Computed values

compound & space group & functional & volume [Å³/atom] & observed \\
\hline
Ba3Ir2H12 & P-3m1 & r²SCAN & 14 & - \\
LaInO3 & P6_3/mmc & r²SCAN & 16 & LaInO3 (Pnma): volume 13.97 Å³/atom (295 K, diffraction) \\
Lu3IrO7 & P2_1/m & r²SCAN & 12 & - \\
Li2P2S6 & C2/m & r²SCAN & 21 & volume 20.67 Å³/atom (diffraction) \\
Sn3(BF4)F5 & P2_1/c & r2SCAN+rVV10 & 15 & volume 16.17 Å³/atom (diffraction) \\
ZnMnTe2 & P-4m2 & r2SCAN+rVV10 & 29 & - \\
Cs6Fe2O5 & Cm & r2SCAN+U+rVV10 & 25 & - \\
Ba3InRhO6 & R-3c & r²SCAN & 16 & - \\
trigonal K3Na(SeO4)2 & - & r²SCAN & 16 & volume 16.29 Å³/atom (diffraction) \\
MoO(P2O7) & C2/m & r2SCAN+rVV10 & 12 & - \\
Lu2(SO4)3 & R-3c & r²SCAN & 16 & - \\
LiAl(CN2)2 & Pbcn & r²SCAN & 10 & - \\